Compound	Symmetry	Functional	Remark	Volume per atom [Å³/atom]	measured
Nb3MoAs6	Cm	GGA-PBEsol	-	18.0	-
ordered Al0.5Ga1.5S3	Cm	r²SCAN	-	24.3	-
CrBr2	P4_2/mnm	GGA-PBEsol	doubtful: it relaxed to a cell whose proportions differ from the given one's by over 8%	25.0	-
Y5ZrSb6	C2/m	GGA-PBEsol	-	27.7	-
pyrite-type SnO2	Pa-3	SevenNet-0 (machine-learned potential)	-	11.6	SnO2 (P42/mnm): volume 11.92 Å³/atom (diffraction)
MnZnF4	P2_1/c	HSE	not the ground state	12.6	-
ordered GeS0.5Te0.5	P2_1/m	GGA-PBEsol	-	22.7	-
CaScCu2Ga2	P-3m1	GGA-PBEsol	-	18.0	-
NiIn2	Fddd	MACE-MPA-0 (machine-learned potential)	-	18.8	-
FeRu2B3	R32	GGA-PBEsol	-	9.3	-
La3LuCr4C2Si4	Amm2	r2SCAN+rVV10	-	17.5	-
ZnInSiN3	Cc	HSE	-	11.8	-
Ca2CuGe2	C2/m	r²SCAN	-	21.2	-
Nb2Mn2FeAl	Cmcm	GGA-PBEsol	-	13.3	-
Ti8SiGeC4S2	Imm2	GGA-PBEsol	-	12.5	-
Ca2Mg3Ir	P6_3/mmc	r²SCAN	-	23.2	-